Computed values

Within BEEF-vdW, wurtzite CdS (P63mc) is found to have a theoretical smallest direct band-gap energy Eg,dir of 1.17 eV. Measurements on CdS (P63mc) find a band gap of 2.4 eV (bulk).
rocksalt potassium bromide (No. 225) (on the r2SCAN+rVV10 structure) was studied in QSGW, where its theoretical smallest direct band-gap energy Eg,dir equals 8.60 eV. As measured, it has a band gap of 7.4 eV.
skutterudite CeFe4P12 (on the r2SCAN structure) was studied in HISS, where its theoretical energy band gap equals 1.1 eV. Experimentally, CeFe4P12 (Im-3) has a band gap of 0.13 eV (filled skutterudite, single crystal, fit to activated behaviour).
Within optB86b-vdW, alpha-CoI2 (P-3m1) (remark: in its own antiferromagnetic order) is found to have a net magnetization of 0.0 μB per atom.
cerussite (lead carbonate) was studied in HSE06, corrected for spin-orbit coupling, where its theoretical smallest direct band-gap energy Eg,dir equals 4.60 eV. Measurements on it find a band gap of 4.4 eV.
Within DFT (PBE), cesium antimony bromide (Cs3Sb2Br9) (No. 164) is found to have a mean atomic volume of 41 Å³ per atom. As measured, it has a volume of 37.80 Å³/atom (diffraction).
Na2CdGe2Se6 (No. 9) was studied in MS2, where its theoretical smallest direct band-gap energy Eg,dir equals 1.95 eV.
Within PBE0, Cs2CdGe3S8 (No. 19) (on the r2SCAN+rVV10 structure) is found to have a theoretical smallest direct band-gap energy Eg,dir of 4.13 eV. Measurements on it find a band gap of 3.38 eV (orthorhombic).
Within BLYP, rocksalt titanium carbide is found to have an elastic tensor component C33 of 454 GPa, an elastic tensor component C44 of 167 GPa and an elastic tensor component C66 of 167 GPa. When TiC (Fm-3m) is measured, the C44 is 175 GPa (cubic, single crystal, 298 K).
Within DFT (PBEsol), barium zinc fluoride (BaZnF4) (No. 36) (remark: of the electrons alone, at long wavelengths) is found to have a refr. index of 1.60 and a linear birefringence of 0.0392. As measured, it has a refractive index of 1.5144 (at 589 nm, middle principal value).
α-cadmium sulfate (No. 31) was studied in RPBE, where its a-axis length equals 6.602 Å, its b-axis lattice constant equals 5.029 Å and its lattice parameter c equals 5.044 Å. Measurements on it find a = 6.558, b = 4.698, c = 4.719 Å (diffraction, on the paper's own axes).
trigonal Se (P3221) was studied in HSE06 hybrid DFT (remark: of the electrons alone, at long wavelengths), where its refr. index equals 2.31 and its linear birefringence equals 0.756. Experiment gives it a refractive index of 3 (trigonal, middle principal value) and a size of the birefringence of 1.04 (trigonal).
rhombohedral KIO3 (R3m) was studied in B3LYP, where its theoretical energy band gap equals 4.4 eV. In experiments on KIO3 (P1), the optical gap is 4.02 eV (single crystal, 298 K, optical absorption edge).
magnesium thiogallate (MgGa2S4) (No. 15) was studied in DFT (PBE), where its formation enthalpy equals -0.9 eV atom⁻¹.
Within rev-vdW-DF2, cubic trivanadium silicide is found to have a mean atomic volume of 13 Å³ per atom. Measurements on it find a volume of 13.30 Å³/atom (diffraction).
AuCu3-type YbIn3 was studied in PBE0, where its mean atomic volume equals 25 Å³ per atom. Experiment gives YbIn3 (Pm-3m) a volume of 24.51 Å³/atom (diffraction).
Within RPBE, ZrSnS3 (No. 62) (remark: it relaxed far from the starting structure; the highest polar mode's) is found to have a transverse optical phonon frequency at the Γ point of 314 cm-1.
Ba2In2Se5 (Pbca) was studied in MS2, where its mean atomic volume equals 31 Å³ per atom. As measured, it has a volume of 30.57 Å³/atom (diffraction).
aluminum iodide (AlI3) (No. 14) was studied in optB86b-vdW, where its mean atomic volume equals 41 Å³ per atom. In experiments on AlI3 (P21/c), the volume is 41.17 Å³/atom (diffraction).
Within HSE06 hybrid DFT, calcium magnesium silicide (CaMgSi) (No. 62) is found to have an a-axis length of 7.468 Å, a b-axis lattice constant of 4.429 Å and a lattice parameter c of 8.279 Å. Measurements on CaMgSi (Pnma) find a = 7.441, b = 4.41, c = 8.292 Å (100 K, diffraction, on the paper's own axes).
Li2In2GeS6 (Cc) was studied in BLYP, where its a-axis length equals 12.685 Å, its b-axis lattice constant equals 7.398 Å, its lattice parameter c equals 12.641 Å and its lattice parameter β equals 109.92 degrees. As measured, it has a = 12.165, b = 7.084, c = 12.131 Å (single crystal, 296 K, single-crystal diffraction, on the paper's own axes).
cubic barium stannate (No. 221) was studied in BEEF-vdW, where its K0 equals 130 GPa. Experiment gives it a bulk modulus of 145.87 GPa (cubic, ceramic, 298 K, about 95% dense, derived from measured E and G).
Within DFT (PBEsol), ZnCr2Se4 (Fd-3m) is found to have a Cr spin moment of 2.69 Bohr magnetons. Measurements on ZnCr2Se4 (Fd-3m) find an ordered moment of 3.04 μB (for Cr, at 1.5 K, by neutron diffraction, on a powder).
monoclinic zinc diarsenide was studied in rVV10, where its a-axis length equals 9.458 Å, its b-axis lattice constant equals 7.814 Å, its lattice parameter c equals 8.176 Å and its lattice parameter β equals 102.50 degrees. Experiment gives it a = 9.287, b = 7.691, c = 8.01 Å (X-ray diffraction, on the paper's own axes).